Computed values

When Ag3Cu3Sn2 (space group Pmm2) is calculated with DFT-LDA, the calculated band gap is 0.00 eV.
When trigonal Ni$_{2}$FeO$_{3}$ (space group P$\bar{3}$m1) (+1.6% biaxial strain in the (10-10) plane, other dimensions held) is calculated with r2SCAN+rVV10 (remark: not the ground state), the calculated band gap is 0.00 eV.
We ran rev-vdW-DF2 on trigonal CoBN$_{2}$ (space group P$\bar{3}$m1) (at 8 GPa) and found that its calculated band gap is 0.00 eV.
When monoclinic ordered GeS$_{0.125}$Se$_{0.875}$ (space group Pm) (+2.4% uniaxial strain along [010]) is calculated with HSE06@PBE, the calculated band gap is 1.22 eV.
We ran HSE06@PBE on trigonal In$_{4}$Te$_{2}$SeS (space group P3m1) and found that its calculated band gap is 0.31 eV.
When Mg4CdZnO6 (space group P2/m) is calculated with DFT-LDA, the calculated band gap is 2.39 eV.
When monoclinic ordered HgS$_{0.5}$Se$_{0.5}$ (space group Cm) is calculated with DFT (PBEsol), the calculated band gap is 0.00 eV.
In the lab, Se (P3221) shows a band gap of 1.74 eV. When gray Se is calculated with GW (G₀W₀@PBEsol), the calculated band gap is 1.60 eV.
We ran DFT (PBE) on monoclinic SnGe$_{3}$SeTe$_{3}$ (space group Cm) (+1% biaxial strain in the (001) plane) and found that its calculated band gap is 0.36 eV.
When VNbO4 (space group Cmmm) (+1% biaxial strain in the (001) plane) is calculated with r2SCAN meta-GGA, the calculated band gap is 0.00 eV.
We ran LAK on MoSnS2Se2 (space group P3m1) and found that its calculated band gap is 0.00 eV.
When tetragonal FeCdO$_{2}$ (space group P4/mmm) is calculated with RPBE, the calculated band gap is 0.00 eV.
When tetragonal HgRb$_{2}$F$_{4}$ (space group I4/mmm) (at 1 GPa) is calculated with HSE06@PBE, the calculated band gap is 3.61 eV.
We ran DFT (PBEsol) on RuCoSi4 (space group R-3m) (at 8 GPa) and found that its calculated band gap is 0.00 eV.
We ran DFT (PBE) on tetragonal Sn$_{2}$Pb$_{2}$SeTe$_{3}$ (space group P4/mmm) and found that its calculated band gap is 0.00 eV.
When trigonal SnWS$_{3}$Se (space group P3m1) (+2% biaxial strain in the (0001) plane, other dimensions held) is calculated with vdW-DF-cx, the calculated band gap is 0.00 eV.
We ran DFT (PBE) on hexagonal NiIr$_{11}$ (space group P$\bar{6}$m2) (at 6 GPa) and found that its calculated band gap is 0.00 eV.
In the lab, unstrained Ru2Th (Fd-3m) shows a band gap of 0 eV (a metal, no gap). When cubic Ru$_{2}$Th (space group Fd$\bar{3}$m) (+1% biaxial strain in the (001) plane) is calculated with r2SCAN meta-GGA, the calculated band gap is 0.00 eV.
In the lab, unstrained SiO2 (phase not stated) shows a band gap of 9.0 eV (indirect). When orthorhombic tridymite (SiO$_{2}$) (space group C222$_{1}$) (+2% biaxial strain in the (001) plane, other dimensions held) is calculated with GLLB-SC, the calculated band gap is 9.97 eV.
When an atomically thin sheet of BiSbIBr$_{5}$ (+0.75% biaxial strain in its plane) is calculated with HSE06@PBE, the calculated band gap is 3.16 eV.
When trigonal Mo$_{3}$NbC$_{2}$N$_{2}$ (space group P3m1) (+0.8% uniaxial strain along [11-20]) is calculated with DFT-LDA, the calculated band gap is 0.00 eV.
When cubic K$_{2}$Te (space group Fm$\bar{3}$m) is calculated with PBEsol0, the calculated band gap is 3.48 eV.
In the lab, unstrained SnPbO3 (Fd-3m) shows a band gap of 2.8 eV (powder, UV-vis diffuse reflectance). When cubic perovskite SnPbO$_{3}$ (on the lattice of BaSnO3) is calculated with GW (G₀W₀@PBE), the calculated band gap is 1.97 eV.
When Pt2Pd2SiGe3 (space group Pm) is calculated with DFT-LDA, the calculated band gap is 0.00 eV.